ordered Cd$_{0.5}$Zn$_{0.5}$S in P3m1, trigonal, +3% uniaxial strain along [11-20] | PBEsol (remark: doubtful: it includes the strain energy of another functional's geometry) | ΔE vs. the undeformed cell: 7.970 meV per atom
MgSnN$_{2}$ in P3m1, trigonal | LDA (remark: without LO-TO splitting) | ω$_{max}$(Γ): 661 cm^-1
Al5As2Sb3 in I-4m2, +1.5% biaxial strain in the (001) plane | HSE06 | calculated minimum direct band gap: 1.401 eV
Nd2Zn3Tl3 in Pmmm, -1.6% biaxial strain in the (010) plane | PBE | distance from Zn to its farthest first-shell neighbor: 3.372 Å | lattice strain perpendicular to the (010) planes: 1.540 %
CaCu5-type YCu$_{5}$ | r2SCAN | density of states at the Fermi energy: 0.509 states/eV per atom
AgGaSeTe in I2$_{1}$2$_{1}$2$_{1}$, orthorhombic | SevenNet-l3i5+D3(BJ) (machine-learned potential) | E$_{form}$: -0.30 eV/atom
GeSi3 in P3m1, +2% biaxial strain in the (10-10) plane, other dimensions held | LDA | calculated minimum direct band gap: 0.671 eV
zabuyelite (Li2CO3) in C2/c, +1.6% biaxial strain in the (001) plane | PBE | calculated minimum direct band gap: 5.144 eV [measured: unstrained Li2CO3 (C2/c): optical gap 7.5 eV (roughly, between 7.1 and 7.6 eV by the onset's assumed shape, at 295 K, by reflection electron energy loss spectroscopy)]
ordered PbGeS$_{1.5}$Se$_{1.5}$ in C2/m, monoclinic | HSEsol | calculated band gap E$_{g}$: 0.00 eV
ordered AlP$_{0.2}$As$_{0.4}$Sb$_{0.4}$ in Imm2, orthorhombic | PBE | m$_{h}$* (harmonic average over directions): 0.309 m0
ordered InGa$_{0.5}$Al$_{0.5}$Se$_{3}$ in R3, rhombohedral | PBE | Hill-averaged shear modulus G$_{H}$: 19.53 GPa | VRH Young's modulus: 52.95 GPa | C$_{11}$: 98.91 GPa | C$_{12}$: 55.07 GPa | C$_{13}$: 36.48 GPa | C$_{33}$: 97.85 GPa
ordered Sn$_{0.75}$Si$_{0.25}$O$_{2}$ in C2/m, monoclinic | HSE06 | calculated band gap E$_{g}$: 2.82 eV
CoPt in P6$_{3}$/mmc, hexagonal | LDA | E$_{form}$: 0.02 eV/atom [measured: CoPt (P4/mmm): formation enthalpy -25 kJ/mol (thermochemical compilation)]
Ag3Cd in P63/mmc | PBEsol | volume per atom: 17.3 Å³ per atom
Pt$_{3}$PdGe$_{4}$ in Pm, monoclinic, +2% uniaxial strain along [010], other dimensions held | r2SCAN | density of electronic states g(E) within roughly 0.2 eV on either side of the Fermi level: 0.256 states/eV per atom | ΔE vs. the undeformed cell: 3.979 meV per atom | stress along the uniaxial loading direction (positive for tension): 4.057 GPa
La$_{2}$ZnTiO$_{6}$ in P4/mmm, tetragonal | PET-OMat-S (machine-learned potential) (remark: without LO-TO splitting) | ω$_{max}$(Γ): 677 cm^-1
MnFeAs in P-62m, hexagonal | LDA | magnetic moment: 1.42 μB per atom
ordered Na$_{0.4}$Li$_{0.6}$F in I4/mmm, tetragonal | PET-MAD-S 1.6 (machine-learned potential) | lowest zone-center optical phonon frequency (negative if imaginary): -77.69 cm^-1
TiNb$_{4}$CN$_{4}$ in C2/m, monoclinic, +3% uniaxial strain along [100] | r2SCAN+rVV10 | calculated band gap E$_{g}$: 0.00 eV
TiTaVN$_{3}$ in Imm2, orthorhombic | AM05 | volume per atom: 9.5 Å³ per atom
LiFeS$_{2}$O$_{8}$ in C2/m, monoclinic, +1.5% biaxial strain in the (100) plane, other dimensions held | PBE+U | maximum site-projected spin moment: 4.177 μ_B [measured: unstrained LiFeS2O8 (P21/c): ordered moment 4.33 μB (for Fe, 1.85 K, neutron powder diffraction)]
SrCaZr2O6 in Imm2 | rigid-ion Morse (force field) | Hill-averaged shear modulus G$_{H}$: 89.06 GPa | VRH Young's modulus: 228.3 GPa | ν (Hill average): 0.282 | polycrystalline P-wave velocity: 7.696 km/s | transverse elastic wave velocity in the polycrystal: 4.243 km/s | Debye characteristic temperature from elastic data: 589.3 K
Zr3MoN2 in Imm2 | LDA | density of electronic states g(E) within roughly 0.2 eV on either side of the Fermi level: 0.553 states/eV per atom
RbNbN2 in R-3m | PBEsol | effective mass of electrons: 0.46 m0